AsRhSc (space group Pnma) by DFT (r2SCAN) → enthalpy of formation -1.21 eV atom⁻¹
Li3TeF (space group Pm-3m) by DFT (r2SCAN) → enthalpy of formation -1.91 eV atom⁻¹
Al4Ba3Ge2 (space group P-62m) by DFT (r2SCAN) → enthalpy of formation -0.49 eV atom⁻¹
F5Rb3V (space group P63/mcm) by r2SCAN+U → enthalpy of formation -2.88 eV atom⁻¹
Ba2IrO6Pb (space group C2/m) by DFT (r2SCAN) → enthalpy of formation -1.87 eV atom⁻¹
IrSn2U (space group C2/m) by DFT (PBE) → enthalpy of formation -0.20 eV atom⁻¹
FeNiSi2 (space group P21) by DFT (r2SCAN) → enthalpy of formation -0.38 eV atom⁻¹
MnFe2Se4 (space group I-4) by DFT (r2SCAN) → enthalpy of formation -0.50 eV atom⁻¹
NOPa (space group F-43m) by r2SCAN+rVV10 → enthalpy of formation -3.06 eV atom⁻¹
As3CuZr5 (space group P63/mcm) by DFT (r2SCAN) → enthalpy of formation -0.97 eV atom⁻¹
Cl6Cs2LuRb (space group Fm-3m) by DFT (r2SCAN) → enthalpy of formation -2.44 eV atom⁻¹
H7KTi2 (space group Amm2) by DFT (r2SCAN) → enthalpy of formation -0.32 eV atom⁻¹
TlNiCoS2 (space group I-4m2) by DFT (r2SCAN) → enthalpy of formation -0.41 eV atom⁻¹
OSr2Te (space group I-42d) by hybrid DFT (HSE06) → enthalpy of formation -2.22 eV atom⁻¹
NiAs-type PtSn (space group P63/mmc) by DFT (r2SCAN) → enthalpy of formation -0.61 eV atom⁻¹ [experiment: formation enthalpy = -117.2 kJ/mol, or -0.6071 eV/atom (298 K, direct calorimetry)]
LaAgTe2 (space group P-3m1) by DFT (r2SCAN) → enthalpy of formation -1.15 eV atom⁻¹
vacancy-ordered double perovskite Br6PtRb2 by DFT (r2SCAN) → enthalpy of formation -1.20 eV atom⁻¹
RbSe3Ta (space group P63mc) by r2SCAN+rVV10 → enthalpy of formation -1.12 eV atom⁻¹
FeRuSb (space group F-43m) by r2SCAN+rVV10 → enthalpy of formation 0.01 eV atom⁻¹
CEuN2 (space group Pnnm) by r2SCAN+rVV10 → enthalpy of formation -0.96 eV atom⁻¹
CoF3Na (space group Cmcm) by r2SCAN+U → enthalpy of formation -2.62 eV atom⁻¹
ZnB2O4 (space group Pc) by DFT (r2SCAN) → enthalpy of formation -2.30 eV atom⁻¹
Cl6Cs2MnRb (space group P-1) by r2SCAN+rVV10 → enthalpy of formation -2.02 eV atom⁻¹
LaLiO7Ta2 (space group I-4m2) by DFT (r2SCAN) → enthalpy of formation -3.19 eV atom⁻¹